Simulation summary

## MoSeTe (R3m, rhombohedral), -1.2% equibiaxial strain in (0001)
HSE06@PBE results
computed band gap: 1.0 eV

## orthorhombic RuB₂, uniaxial strain ∥ [001]: +2%
optB88-vdW results
computed band gap: 0.0 eV
expt.: unstrained RuB2 (Pmmn): band gap 0 eV (a metal, no gap)

## H₂MgO₂ (C2/m, monoclinic), using the H₂MnO₂ cell parameters
optB86b-vdW+U results
computed band gap: 3.9 eV

## Ta₂O₅ (Pmmn, orthorhombic)
LDA results
computed band gap: 2.1 eV
expt.: Ta2O5 (phase not stated): band gap 4.0 eV (approximate)

## BaTeSe (Fmmm, orthorhombic), +1% equibiaxial strain in (010)
HSE06@PBE results
computed band gap: 1.1 eV

## NaTlO₂ (R3̄m, rhombohedral)
GGA-PBEsol results
computed band gap: 0.6 eV

## ScTaPd₂Sn₂ (R3m, rhombohedral)
GW (G₀W₀@PBEsol) results
computed band gap: 0.6 eV

## Cs₃ClBr₂ (P6̄m2, hexagonal)
HSE03 results
computed band gap: 5.2 eV

## Ca₂SeTe (P6̄m2, hexagonal)
HSE06 results
computed band gap: 2.5 eV

## GaAlSb₂ (R3m, rhombohedral), +0.5% equibiaxial strain in (0001)
SCAN results
remark: doubtful: the gap is so narrow that the bands may be crossed or inverted
computed band gap: 0.1 eV

## Ge₂SiN₄ (Cc, monoclinic), -0.75% equibiaxial strain in (001)
PBE0@PBE results
computed band gap: 5.0 eV

## LaZn (Pm3̄m, cubic), using the YZn cell parameters
GGA-PBE results
computed band gap: 0.0 eV
expt.: unstrained LaZn (B2, Pm-3m): band gap 0 eV (a metal, no gap)

## La₂Zn₁₇ (R3̄m, rhombohedral), ε = +2.25% along [11̄00], all other strain components zero
GGA-PBE results
computed band gap: 0.0 eV

## zinc-blende AlN, uniaxial strain ∥ [111]: -0.75%
B3PW91 results
computed band gap: 4.9 eV
expt.: unstrained AlN (zincblende, F-43m): band gap 5.4 eV (298 K)

## α-Ti (P63/mmc), +0.5% uniaxial strain along [1-100]
WC results
computed band gap: 0.0 eV
expt.: unstrained Ti (P63/mmc): band gap 0 eV (a metal, no gap)

## wurtzite CdS (P63mc), +2% biaxial strain in the (0001) plane, other dimensions held
GLLB-SC results
computed band gap: 2.4 eV
expt.: unstrained CdS (P63mc): band gap 2.4 eV (bulk)

## Hf₃ZrSe₈, freestanding sheet, biaxial strain ε∥ = +2.25%
PBE0@PBE results
computed band gap: 2.4 eV

## Pb₂ZrHfO₆ (Pmm2, orthorhombic)
GGA-PBEsol results
computed band gap: 2.5 eV

## Ge₃Si₃N₈ (P6̄, hexagonal), ε = +3% along [0001], all other strain components zero
PBE0@PBE results
computed band gap: 5.1 eV

## TiSnSe₂Te₂, freestanding sheet
GGA-PBEsol results
computed band gap: 0.0 eV

## TiSiP₂O (Cc, monoclinic)
r²SCAN results
computed band gap: 0.0 eV

## WMoS₂Se₂ (P6̄m2, hexagonal), uniaxial strain ∥ [11̄00]: +1%
HSE06@PBE results
computed band gap: 1.3 eV
expt.: WMoS2Se2 (alloy, P63/mmc): optical gap 1.74 eV (nanostructure, UV-Vis absorbance)

## cubic Na₂S
GW (G₀W₀@LDA) results
computed band gap: 4.3 eV

## AgBiPCl (Pmn2₁, orthorhombic), uniaxial strain ∥ [100]: -1.5%
PBE0 results
computed band gap: 1.5 eV

## InGaSe₂ (R3m, rhombohedral), ε = +3.6% along [112̄0], all other strain components zero
LDA results
remark: doubtful: the gap is so narrow that the bands may be crossed or inverted
computed band gap: 0.1 eV

## beta-CuCl, uniaxial strain ∥ [11̄00]: +0.8%
revPBE results
computed band gap: 1.0 eV
expt.: unstrained CuCl (F-43m): band gap 3.5 eV (direct, approximate)

## Cd₅S₃SeTe (Imm2, orthorhombic), pressurized to 8 GPa
HSE06+D3(BJ) results
computed band gap: 1.7 eV

## α-V₂O₅
GGA-PBEsol results
computed band gap: 1.6 eV
expt.: band gap 2.2 eV

## KCaSnNbO₆ (F4̄3m, cubic)
PBE0@PBE results
computed band gap: 6.2 eV

## MnCoSb₂As₂ (Pm, monoclinic), shear strain of +1.8% between the [010] and [001] directions
GGA-PBE results
computed band gap: 0.0 eV

## GaB₃P₄ (P4̄3m, cubic), P4̄2m ordered phase
HSE06@PBE results
computed band gap: 1.1 eV

## MgZnSSe (R3m, rhombohedral)
r²SCAN+rVV10 results
computed band gap: 2.2 eV